First-principles data

Ca2N (space group R-3m)
functional: r2SCAN
bulk modulus: 37 GPa
experiment: bulk modulus 45 GPa (synchrotron powder XRD in a diamond-anvil cell at room temperature)

pyrochlore Lu2Mn2O7
functional: r²SCAN+U
bulk modulus: 216 GPa

Ga2AlP3 (space group I-4m2)
functional: r2SCAN
bulk modulus: 89 GPa

KNaNb2O6 (space group Pm)
functional: r2SCAN
bulk modulus: 134 GPa
experiment: KNaNb2O6 (alloy, Amm2): bulk modulus 127.7 GPa (resonant ultrasound spectroscopy)

Al4Te3S (space group P63mc)
functional: r²SCAN+rVV10
bulk modulus: 28 GPa

Ba5Y8Mn4O21 (space group I4/m)
functional: r²SCAN+U
bulk modulus: 124 GPa

Y3Zr2N4 (space group P-3m1)
functional: r2SCAN
bulk modulus: 150 GPa

Tl2MgSiTe4 (space group I-42m)
functional: r2SCAN
bulk modulus: 24 GPa